Simulation summary

| crystal | space group | method | result | experiment |
|---|---|---|---|---|
| RbLuS2 | R-3m | G0W0 with spin-orbit coupling | theoretical band gap 4.0 eV | RbLuS2 (R-3m): band gap 4.0 eV (doped, band edge in photoluminescence excitation) |
| YCuTeS | P2₁/c | r2SCAN+D4 | volume 21 Å³/atom | - |